Calculated properties

Measurements on Se (P21/c) at ambient pressure find a volume of 28.47 Å³/atom (173 K, diffraction). Within MACE-MPA-0 (machine-learned potential), Se in #12 (at 4.5 GPa) (remark: doubtful: it relaxed to a cell whose proportions differ from the given one's by over 8%) is found to have a volume per atom of 22.0 A^3/atom. Cu₂LuLaO₄ in #12 was studied in DFT-PBE, where its mean distance between the lutetium site and the 6 closest atoms equals 2.258 Å. FeNbS4 in Cmmm was studied in DFT-PBE, where its heat of formation equals -0.55 eV per atom. Within PET-MAD-S 1.6 (machine-learned potential), SnGeO4 in P21/c (-1.6% biaxial strain in the (001) plane) is found to have a strain energy per atom of 7.633 meV per atom and an average in-plane normal stress (+ tensile, − compressive) of -8.035 GPa. Within DFT (r2SCAN), Mo₂ZrO₈ in #164 (remark: doubtful: it includes the strain energy of another functional's geometry) is found to have a heat of formation of -2.58 eV per atom. Within hybrid DFT (HSE06), SnBi₂ZnO₆ in #8 is found to have a theoretical minimum direct band gap of 4.289 eV. Within DFT-PBE, ordered PbS₀.₇₅Se₀.₂₅ in #166 (-2.4% uniaxial strain along [0001], other dimensions held) (remark: without LO-TO splitting) is found to have an ω_max(Γ) of 227 cm-1. AlSbO3 in Pm-3m was studied in DFT-PBE, where its density equals 6.175 g/cc, its avg. NN distance r_NN equals 2.033 Å, its lattice constant a equals 3.754 Å and its mean distance between the antimony site and the 12 closest atoms equals 2.655 Å. LaTiNO2 in Pmma was studied in CHGNet 0.3.0 (machine-learned potential), where its volume per atom equals 12.4 A^3/atom. In the lab, BaH2 (Pnma) shows a volume of 18.54 Å³/atom (diffraction). Within PBE+U, BaH₂ in #225 is found to have a volume per atom of 21.4 A^3/atom. tetragonal TiH₂ (+1% biaxial strain in the (110) plane, other dimensions held) was studied in DFT-PBEsol, where its D(E) averaged from about 0.2 eV below to about 0.2 eV above E_F equals 0.405 states/eV per atom, its average v_F equals 2.297 10⁵ m/s, its strain energy per atom equals 1.160 meV per atom and its average in-plane normal stress (+ tensile, − compressive) equals 2.904 GPa. Within SevenNet-0 (machine-learned potential), PdRu in #166 is found to have an energy relative to the P4/mmm phase of -11.02 meV per atom. Within DFT-PBE, ReMoS₂Se₂ in #6 (+1.2% biaxial strain in the (001) plane) is found to have a D(E) averaged from about 0.4 eV below to about 0.4 eV above E_F of 0.195 states/eV per atom. Within DFT (r2SCAN), TiSnSr₂O₆ in #87 is found to have a volume per atom of 12.6 A^3/atom. SnZrBa₂O₆ in #225 was studied in DFT-PBEsol, where its density equals 6.753 g/cc, its avg. NN distance r_NN equals 2.243 Å, its lattice constant a equals 8.296 Å and its mean distance between the zirconium site and the 6 closest atoms equals 2.079 Å. purple plague (Al₂Au) in #225 (-1% uniaxial strain along [111]) was studied in PET-OMAD-S (machine-learned potential), where its minimum optical phonon frequency ω_min at the Γ point (imaginary modes negative) equals 222.0 cm-1. Within DFT (LDA), CSi₅ in #156 is found to have a D(E) averaged from about 0.2 eV below to about 0.2 eV above E_F of 0.125 states/eV per atom. Fe₂CaS₄ in #141 was studied in DFT-PBE, where its volume per atom equals 18.5 A^3/atom. When unstrained AlRu (Pm-3m) is measured, the band gap is 0 eV (metallic, no gap). B2 AlRu in #221 (+2.4% uniaxial strain along [001], other dimensions held) was studied in DFT (r2SCAN), where its theoretical electronic band gap equals 0.00 eV. Within DFT (LDA), CuVBr₂F in #10 (at 5 GPa) is found to have a D(E) averaged from about 0.2 eV below to about 0.2 eV above E_F of 0.495 states/eV per atom, a spin polarisation near the Fermi level of 93.08 % and a maximum spin magnetic moment on a single atom of 2.897 μ_B. Within DFT-PBEsol, MnFeB8 in P2/m is found to have a heat of formation of -0.28 eV per atom. Ni₂PdPt in #12 (+2% uniaxial strain along [100]) was studied in DFT-PBEsol, where its D(E) averaged from about 0.2 eV below to about 0.2 eV above E_F equals 1.540 states/eV per atom, its average v_F equals 2.571 10⁵ m/s, its spin polarisation near the Fermi level equals -69.13 %, its maximum spin magnetic moment on a single atom equals 0.785 μ_B, its strain energy per atom equals 4.643 meV per atom and its uniaxial normal stress (compression negative) equals 5.602 GPa. A 2D sheet of In₂SnSe₄ was studied in rev-vdW-DF2, where its work function Φ equals 5.47 eV. ScGa3Al2N6 in P3m1 was studied in DFT (r2SCAN), where its heat of formation equals -1.13 eV per atom. A sheet of PtSe2 (+2% uniaxial strain in its plane, at right angles to a shortest lattice vector) was studied in DFT-PBEsol, where its strain energy per atom equals 3.230 meV per atom and its in-plane uniaxial stress (+ tensile, − compressive) equals 1.357 N/m. LuRh₂Mn in #225 was studied in DFT-PBEsol, where its density equals 11.51 g/cc, its avg. NN distance r_NN equals 2.733 Å, its lattice constant a equals 6.312 Å and its mean distance between the lutetium site and the 8 closest atoms equals 2.733 Å. Within PET-OMAD-S+D3(BJ) (machine-learned potential), W3MoS8 in P-6m2 (+3% biaxial strain in the (0001) plane) is found to have a strain energy per atom of 27.77 meV per atom and an average in-plane normal stress (+ tensile, − compressive) of 8.576 GPa. Within DFT (r2SCAN), cubic ReO₃ in #221 (-1% uniaxial strain along [001]) is found to have a minimum optical phonon frequency ω_min at the Γ point (imaginary modes negative) of 339.2 cm-1. A 2D sheet of V₂SnS₆ (on the lattice of SnPt2S6) was studied in DFT (r2SCAN), where its maximum spin magnetic moment on a single atom equals 1.217 μ_B. Measurements on AlNi (Pm-3m) find a shear modulus of 71.5 GPa (polycrystal, 295 K), a Young's modulus of 206 GPa (B2), a C11 of 204.6 GPa (single crystal), a C12 of 137 GPa and a C44 of 112 GPa (B2, single crystal, 298 K). Within DFT (LDA), B2 AlNi in #221 is found to have a D(E) averaged from about 0.2 eV below to about 0.2 eV above E_F of 0.395 states/eV per atom, a modulus of rigidity (Hill average) of 82.19 GPa, a VRH-averaged elastic modulus E of 214.1 GPa, an elastic stiffness c11 of 233.2 GPa, an elastic stiffness c12 of 154.9 GPa and an elastic stiffness c44 of 134.3 GPa. RuHfSr₂O₆ in #127 (+2% biaxial strain in the (001) plane) was studied in DFT (r2SCAN), where its theoretical electronic band gap equals 0.00 eV. Within MACE-MPA-0 (machine-learned potential), NiPdPt₂Si₄ in #6 (at 12 GPa) is found to have a volume per atom of 13.6 A^3/atom.